Ti3CAs [Cmcm] by DFT-r2SCAN → mass density 5.577 g/cm³, mean NN distance 2.220 Å, length of lattice vector a 3.273 Å, length of lattice vector b 10.32 Å, unit-cell edge length c 8.132 Å, Ti–neighbour distance averaged over the 2 closest atoms 2.139 Å
Fe2PtPdNi2 (110) surface [P4/mmm], 3.7 Å thick layer by PBEsol+DMFT → max. long-lived d moment (PM state) 2.893 μB, instantaneous d-shell moment (maximum over sites) 2.994 μB
La13Zn2 [P-1], neutral zinc vacancy, lanthanum-rich, 30 atoms/cell by DFT-PBEsol → E_f 0.7 eV
InSn3 [I4/mmm], cadmium substituting for indium, substituted fraction x = 1/9 by DFT-r2SCAN → length of lattice vector a 4.684 Å, unit-cell edge length c 9.867 Å, ⟨d⟩ from the doped site to its 12 NNs 3.326 Å, relative change in mean atomic volume -0.384 %
Mn5ZnGa4 (101) surface [P4/mmm], 7.9 Å thick layer by DFT-PBEsol → D(E) averaged from about 0.2 eV below to about 0.2 eV above E_F 0.565 states/eV per atom, spin polarization near E_F -10.74 %, max. atomic spin moment m_s 3.436 μB
Ag3TeS3 [P21/m], (001) surface, 8.1 Å film by DFT-HSE06 → D(E) averaged from about 0.2 eV below to about 0.2 eV above E_F 0.221 states/eV per atom
W3GeSi5 [I4mm] by DFT-r2SCAN → heat of formation -0.2 eV per atom
Li2O (001) surface [Pnma], 8.7 Å thick layer by HSE12s → calculated bandgap 4.0 eV [lab value: bulk Li2O (Fm-3m): optical gap = 6.6 eV (optical absorption)]